Simulation summary

Formula  Symmetry  System  Functional  Remark  Calculated band gap [eV]  experiment
trigonal ordered Si0.5Ge0.5  P3m1, #156  -  DFT-r2SCAN  -  0.66  Si0.5Ge0.5 (alloy, amorphous): optical gap = 1.43 eV (film, hydrogenated a-Si,Ge:H, about 50 at.% Ge, magnetron sputtered, Tauc plot)
orthorhombic AsTaO4  Cmmm, #65  -  HSE06@PBE  -  2.18  -
orthorhombic ordered In0.25Al0.75Sb  Pmm2, #25  -2.25% biaxial strain parallel to (100)  PW91  -  0.66  -
Cd2ZnTe3  Cm  +1% uniaxial strain along [001], other dimensions held  mBJ  -  1.67  -
hexagonal SbVP2I2  P-6m2, #187  -  PBE+D3(BJ)  -  0.00  -
Zr3Ta5C8  R-3m  +1.6% uniaxial strain along [0001], other dimensions held  DFT-PBE  -  0.00  -
cubic zirconium disulphide  Fm-3m, #225  -  rSCAN  doubtful: so small a gap may close between the k-points  0.06  ZrS2 (1T, P-3m1): band gap = 1.7 eV
rhombohedral SnCdSSe  R3m, #160  same cell size and shape as SnGeSSe  DFT-r2SCAN  -  0.36  -
rhombohedral aluminum(III) oxide  R3m, #160  uniaxial [11-20] strain of +1.5%  GW (G0W0 from PBEsol)  -  6.30  unstrained Al2O3 (phase not stated): band gap = 9.2 eV
In2PSb  P3m1  -0.5% biaxial strain in the (0001) plane  DFT (LDA)  -  0.00  -
KLaTi2O6  Pmm2  +3.6% shear strain between [001] and [010]  WC  -  1.84  -
triclinic LiBiV4O12  P-1, #2  P = 7.5 GPa  LAK  -  1.66  -
monoclinic YGaAl2N4  Pm, #6  -  HSEsol  -  3.33  -
cubic perovskite caesium lead fluoride  -  +2% biaxial strain parallel to (001)  DFT-r2SCAN  -  3.20  -
K2FBr  Amm2  at 8 GPa  DFT-PBEsol  -  4.06  -
AgBiO2  P21/m  -  DFT-PBE  -  1.12  -
trigonal Hg6SeS2Te3  P31m, #157  under biaxial strain of -2.25% in the (10-10) plane, other dimensions fixed  r²SCAN+D3(BJ)-ATM  doubtful: the gap is so narrow that the bands may be crossed or inverted  0.07  -
orthorhombic Pb3Zr2TiO9  Amm2, #38  -  AM05  -  2.63  -
trigonal ZrGeSi2O8  P3m1, #156  same cell size and shape as TiGeSi2O8  DFT-HSE06  -  5.97  -
Ge3Si5  Cm  -0.75% uniaxial strain along [100]  PBE0@PBE  -  1.61  -
trigonal PtMoTe4  P-3m1, #164  -  DFT-PBEsol  -  0.00  -
hexagonal-diamond germanium  P6_3/mmc, #194  uniaxial [11-20] strain of +1.6%  DFT-PBEsol  -  0.00  -
rhombohedral ordered Al0.5Ga1.5O3  R3, #146  -  DFT-PBEsol  -  3.29  Al0.5Ga1.5O3 (alloy, monoclinic beta, C2/m): band gap = 5.15 eV (film, XPS energy loss onset)
orthorhombic Ta3VO10  Amm2, #38  +1.5% biaxial strain parallel to (100)  DFT-PBE  -  1.74  -